Compound	Space group	Case	Functional	Remark	Result	measured
Zr2CoPt	Pmc2_1	-	PBEsol	-	V/N 17.3 A^3/atom	-
zircon-type gadolinium vanadate	-	-	HSE06	-	calculated largest E_g near the Fermi energy 4.463 eV; calculated ε(lowest unoccupied) − ε(highest occupied) 4.463 eV; maximum local spin moment 6.843 μ_B	-
tin ditelluride	C2/m	-	rVV10	-	mean density of states in a window of roughly ±0.4 eV centred on E_F 0.637 states/eV per atom	-
CaRhSn2	Cmcm	(001) surface, 14.9 Å film	HSE06	-	calculated band-gap energy 0.00 eV	-
LuPdSn	P31m	Sc_Lu, site fraction 1/9	HSE06	-	substitution energy E_sub 0.20 eV	-
pyrochlore iridate Y2Ir2O7	-	Sb_Ir, site fraction 1/8	r²SCAN+SOC	-	mean density of states in a window of roughly ±0.4 eV centred on E_F 0.336 states/eV per atom	-
rhombohedral bismuth telluride	R-3m	2D sheet, layer number N = 1	r²SCAN+D3(BJ)	-	electron affinity 4.30 eV	Bi2Te3 (R-3m): electron affinity 5.2 eV
ScInS3	Cmc2_1	2D sheet, layer number N = 1	HSE06+D3	-	calculated band-gap energy 3.15 eV	-
(110) MgCdSSe surface	Pmn2_1	10.8 Å slab	r²SCAN	-	calculated smallest direct gap 2.513 eV	-
NbCr2Se5S	Cm	-	r²SCAN+rVV10	-	mean density of states in a window of roughly ±0.4 eV centred on E_F 0.356 states/eV per atom; electron spin polarization in an energy window around E_F 43.65 %; maximum local spin moment 2.950 μ_B; mixing energy relative to NbCr2Se6 and NbCr2S6 in the C2/m structure -4.217 meV per atom	-
SrAuSi	P63/mmc	neutral Si-on-Au antisite, 24-atom cell	r²SCAN+SOC	doubtful	mean density of states in a window of roughly ±0.4 eV centred on E_F 0.402 states/eV per atom	-
PrTeCl	P4/nmm	Se_Cl, x_Se = 25%	HSE06	-	calculated largest E_g near the Fermi energy 0.679 eV; calculated ε(lowest unoccupied) − ε(highest occupied) 0.000 eV	-
BaSr2TaN3	Amm2	-	HSE06	-	volumetric mass density 6.004 g/cm3; mean NN distance 2.255 Å; cell length a 5.685 Å; lattice parameter b 9.186 Å; c 11.34 Å; mean Sr–neighbor distance (4 nearest neighbors) 2.782 Å	-
wurtz-stannite AgCd2GaSe4	Pmn2_1	V_Se^0 (site 2 of 3), 32-atom cell, chemical potentials of the pure elements	r²SCAN	-	formation energy 2.69 eV	-
Sr2Ir4ZnSn3	P-4m2	V_Ir^0 (site 2 of 3), 30-atom cell, chemical potentials of the pure elements	rev-vdW-DF2	doubtful: it includes the strain energy of another functional's geometry	formation energy -0.06 eV	-
(100) TiRhPtZn surface	I-4m2	10.0 Å slab	HSE06	doubtful: it includes the strain energy of another functional's geometry	surface energy γ 2.41 J/m²	-
BaZn	P63/mmc	-	PBEsol	-	V/N 37.4 A^3/atom	-
Sc5SiTe4	I4/m	(100) surface, 18.2 Å film	HSE06	-	calculated band-gap energy 0.00 eV	-
CrMn2Si	Fm-3m	-	HSE06	-	mean density of states in a window of roughly ±0.2 eV centred on E_F 0.205 states/eV per atom; mean Fermi velocity ⟨v_F⟩ 2.031 10⁵ m/s	-
CsKSnF6	P3m1	-	PBEsol	doubtful: the cell and its end members may not have kept one structure	mixing energy relative to K2SnF6 and Cs2SnF6 in the P-3m1 structure 13.10 meV per atom	-
(11-20) BaAg2 surface	P6/mmm	9.6 Å slab	HSE12	-	calculated band-gap energy 0.00 eV	-
YPd2ZnGa2	P-3m1	-	PET-OMat-S (machine-learned potential)	-	V/N 17.9 A^3/atom	-
CaCu2P2	I4/mmm	V_Ca^0, 25-atom cell, chemical potentials of the pure elements	PBEsol	-	formation energy 2.28 eV	-
(110) Ir2NiGe4 surface	C2/m	10.1 Å slab	BEEF-vdW	-	WF 4.89 eV	-
Hf3ZrBi2P2	P3m1	Sc_Zr, site fraction 1/4	PET-MAD-S 1.6 (machine-learned potential)	-	substitution energy E_sub -0.31 eV	-
BaZn2	Imma	Ca substituting for Ba, 1 in 8	r²SCAN+SOC	-	mean density of states in a window of roughly ±0.4 eV centred on E_F 0.623 states/eV per atom	-
molybdenum phosphide	P3m1	In_Mo, site fraction 1/18	HSE06	-	substitution energy E_sub 4.55 eV	-
ordered ZnS0.2Se0.8	I-4	Te_Se, site fraction 1/16	HSE06	-	calculated largest E_g near the Fermi energy 2.513 eV; calculated ε(lowest unoccupied) − ε(highest occupied) 2.513 eV	ZnS0.2Se0.8 (P63mc): band gap 2.84 eV (nanostructure, UV-vis absorption edge)
Na2ScO6I	R-3	Br substituting for I, 1 in 4	AM05	-	calculated largest E_g near the Fermi energy 0.942 eV; calculated ε(lowest unoccupied) − ε(highest occupied) 0.942 eV	-
TiCu4ZnAl2	P4/mmm	Au_Zn, site fraction 1/4	PBEsol	-	mean density of states in a window of roughly ±0.4 eV centred on E_F 0.422 states/eV per atom	-
(010) ordered LaP0.2As0.8 surface	Immm	12.2 Å slab	r²SCAN+D3(BJ)-ATM	doubtful: the gap is so narrow that the bands may be crossed or inverted	calculated band-gap energy 0.08 eV	-
Mg2YPd4Sn	R-3m	V_Mg^0, 32-atom cell, chemical potentials of the pure elements	rMS-RPBEl	doubtful: it includes the strain energy of another functional's geometry	formation energy 1.79 eV	-